r2SCANh predicts that rhombohedral KBOC in R3m (geometry optimized with r2SCAN) has a theoretical smallest valence-to-conduction band separation at the same k-point of 6.86 eV.
OFR2 predicts that β-gallium(III) nitride has an average volume per atom of 11.5 A^3/atom. As measured, GaN (P63mc) has a volume of 11.52 Å³/atom (diffraction).
r2SCAN0 gives ferberite (iron(II) tungstate) (r2SCAN+U relaxed structure) a theoretical VBM–CBM gap of 3.19 eV.
revPBE+D3 gives manganocolumbite (manganese niobate) (remark: D3 may have made this false; of the electrons alone, at long wavelengths) an optical index n of 2.65 and an optical birefringence of 0.157.